Calculated properties

With r2SCAN+rVV10, we obtain for Al<sub>0.67</sub>Sc<sub>0.33</sub>N, layered hexagonal, buckling suppressed by constraint, cation-site dopants Zn (2.08%) and Si (2.08%) (relaxed lattice parameters and positions (zero stress), one Al<sub>30</sub>Sc<sub>16</sub>SiZnN<sub>48</sub> SQS, no configurational averaging) (remark: not checked against measurements) a unit-cell dimension a of 3.429 angstrom and a lattice constant c of 4.282 angstrom. Calculations on Al<sub>0.75</sub>Sc<sub>0.25</sub>N, layered hexagonal, buckling suppressed by constraint, cation-site dopants Zn (4.17%) and Si (4.17%) (relaxed lattice parameters and positions (zero stress), one Al<sub>32</sub>Sc<sub>12</sub>Si<sub>2</sub>Zn<sub>2</sub>N<sub>48</sub> SQS, no configurational averaging) with DFT (PBEsol) (remark: not checked against measurements) yield a unit-cell dimension a of 3.398 angstrom and a lattice constant c of 4.251 angstrom. Calculations on layered h-AlN (constrained flat) with 6.25 cat.% Ca and charge-compensating nitrogen vacancies (2.08% of N sites) (relaxed lattice parameters and positions (zero stress), one Al<sub>45</sub>Ca<sub>3</sub>N<sub>47</sub> SQS, no configurational averaging) with r2SCAN meta-GGA (remark: not checked against measurements) yield a unit-cell dimension a of 3.338 angstrom and a lattice constant c of 4.193 angstrom. Calculations on Na-B co-doped wurtzite ZnO with 16.7% Na and 16.7% B on the cation sites (relaxed lattice parameters and positions (zero stress), one Zn<sub>32</sub>Na<sub>8</sub>B<sub>8</sub>O<sub>48</sub> SQS, no configurational averaging) with r2SCAN+rVV10 (remark: not checked against measurements) yield a unit-cell dimension a of 3.196 angstrom and a lattice constant c of 5.113 angstrom. Calculations on perovskite BaTiO<sub>3</sub>:In,Nb (1 In_Ti + 1 Nb_Ti per 8 f.u.) (lowest-energy configuration found, zero stress, space group Cm, pseudocubic axes with a ≤ b ≤ c) with DFT (PBEsol) (remark: not checked against measurements) yield a length of lattice vector a of 4.015 angstrom, a cell length b of 4.015 angstrom, a lattice parameter c of 4.071 angstrom, a V<sub>cell</sub>/Z of 65.64 Å^3, an average cation–anion–cation bond angle between linked octahedra of 173.0 deg and a greatest deviation of any interaxial angle from 90° of 0.2 deg. Calculations on layered hexagonal phase of GaN with an indium cation fraction of 16.7%, constrained to stay flat (on a wurtzite-phase (0001) template at 0% epitaxial strain, single quasirandom Ga<sub>40</sub>In<sub>8</sub>N<sub>48</sub> supercell) with DFT-LDA (remark: not checked against measurements) yield a unit-cell dimension a of 3.211 angstrom and a lattice constant c of 5.145 angstrom. With DFT (PBEsol), we obtain for zinc blende Zn<sub>0.67</sub>Mg<sub>0.33</sub>O with S on 4.17% of the anion sites (relaxed lattice parameters and positions (zero stress), one Zn<sub>32</sub>Mg<sub>16</sub>O<sub>46</sub>S<sub>2</sub> SQS, no configurational averaging) (remark: not checked against measurements) a unit-cell dimension a of 4.585 angstrom. Calculations on rock salt Al0.67Sc0.33N with P on 4.17% of the anion sites (relaxed lattice parameters and positions (zero stress), one Al<sub>32</sub>Sc<sub>16</sub>P<sub>2</sub>N<sub>46</sub> SQS, no configurational averaging) with DFT (PBEsol) (remark: not checked against measurements) yield a unit-cell dimension a of 4.261 angstrom. Calculations on CaO (Fm-3m) with r2SCAN meta-GGA yield a length of lattice vector a of 4.792 angstrom. With r2SCAN+rVV10, we obtain for Li/B co-doped rocksalt ZnO with 8.33% Li and 8.33% B on the cation sites (relaxed lattice parameters and positions (zero stress), one Zn<sub>40</sub>Li<sub>4</sub>B<sub>4</sub>O<sub>48</sub> SQS, no configurational averaging) (remark: not checked against measurements) a unit-cell dimension a of 4.250 angstrom. Calculations on CaAu2 (Imma) with RPBE yield a length of lattice vector a of 4.7234 angstrom, a b-axis length of 7.2894 angstrom and a lattice parameter c of 8.359 angstrom. Experimentally, it has a = 4.6, b = 7.085, c = 8.055 Å (diffraction, on the paper's own axes). Calculations on layered hexagonal (held flat) AlN with Y on 16.7% of the cation sites, with the dopants filling whole columns along c (stress-free, Al40Y8N48 cell) with r2SCAN meta-GGA (remark: not checked against measurements) yield a unit-cell dimension a of 3.381 angstrom and a lattice constant c of 4.456 angstrom. Calculations on layered hexagonal phase of ZnS with a cadmium cation fraction of 8.33%, constrained to stay flat (relaxed lattice parameters and positions (zero stress), one Zn<sub>44</sub>Cd<sub>4</sub>S<sub>48</sub> SQS, no configurational averaging) with r2SCAN+rVV10 (remark: not checked against measurements) yield a unit-cell dimension a of 3.971 angstrom and a lattice constant c of 5.823 angstrom. Calculations on wurtzite GaN alloyed with Fe at 16.7% of the cation sites (relaxed lattice parameters and positions (zero stress), one Ga<sub>40</sub>Fe<sub>8</sub>N<sub>48</sub> SQS, no configurational averaging) with r2SCAN+rVV10 (remark: not checked against measurements; an electronic state is unsure) yield a unit-cell dimension a of 3.187 angstrom and a lattice constant c of 5.181 angstrom. Calculations on vacancy-compensated Ca-doped zinc-blende AlN (12.5% of cation sites substituted, 4.17% of N sites vacant) (relaxed lattice parameters and positions (zero stress), one Al<sub>42</sub>Ca<sub>6</sub>N<sub>46</sub> SQS, no configurational averaging) with r2SCAN+rVV10 (remark: not checked against measurements) yield a unit-cell dimension a of 4.466 angstrom. Calculations on platinum silicide (Pnma, No. 62) (MnP-type, b < a < c) with DFT (PBEsol) (remark: in r2SCAN the structure is unstable, or nearly so, even before it's strained) yield a length of lattice vector a of 5.579 angstrom, a b-axis length of 3.609 angstrom and a lattice parameter c of 5.921 angstrom. When it is measured, a = 5.577 Å (diffraction, on the paper's own axes). With DFT-LDA, we obtain for Sr-Ge co-doped wurtzite GaN with 4.17% Sr and 4.17% Ge on the cation sites (relaxed lattice parameters and positions (zero stress), one Ga<sub>44</sub>Sr<sub>2</sub>Ge<sub>2</sub>N<sub>48</sub> SQS, no configurational averaging) (remark: not checked against measurements) a unit-cell dimension a of 3.181 angstrom and a lattice constant c of 5.179 angstrom. Calculations on layered hexagonal phase of ZnO with a beryllium cation fraction of 8.33%, constrained to stay flat (on a wurtzite-phase (0001) template at +3% epitaxial strain, single quasirandom Zn<sub>44</sub>Be<sub>4</sub>O<sub>48</sub> supercell) with r2SCAN meta-GGA (remark: not checked against measurements) yield a unit-cell dimension a of 3.284 angstrom and a lattice constant c of 4.693 angstrom. With DFT-LDA, we obtain for rutile TiO2 with 1 Sc for Ti and 1 Cl for O in 16 formula units (lowest arrangement found, stress-free, space group Cm, the ideal rutile cell's axes a ≤ b) (remark: not checked against measurements; the rutile cell can't hold a distortion that may lower it) a length of lattice vector a of 4.604 angstrom, a cell length b of 4.604 angstrom, a lattice parameter c of 2.952 angstrom, a V<sub>cell</sub>/Z of 31.26 Å^3 and a greatest deviation of any interaxial angle from 90° of 2.0 deg. With DFT (PBEsol), we obtain for Ga/La co-doped rocksalt AlN with 8.33% Ga and 8.33% La on the cation sites (relaxed lattice parameters and positions (zero stress), one Al<sub>40</sub>Ga<sub>4</sub>La<sub>4</sub>N<sub>48</sub> SQS, no configurational averaging) (remark: not checked against measurements) a unit-cell dimension a of 4.210 angstrom.